[r²SCAN] Ti4FeCu (P4/mmm): DOS at the Fermi level = 0.57 per eV per atom
[r2SCAN+rVV10] cesium sodium gadolinium chloride double perovskite: formation energy per atom = -2.5 eV atom⁻¹; vs lab value: formation enthalpy -2380 kJ/mol (ideal cryolite (elpasolite), cubic, single crystal, 298 K, solution calorimetry with thermochemical cycle)
[HSE] Rh2S2BrCl (Cm): calculated smallest direct gap = 1.91 eV, calculated band gap including spin-orbit coupling = 1.90 eV
[r²SCAN] Ti2Ru3Ge (Cmmm): product of resistivity and electron mean free path along the least favourable axis = 110 ×10⁻¹⁶ Ω m²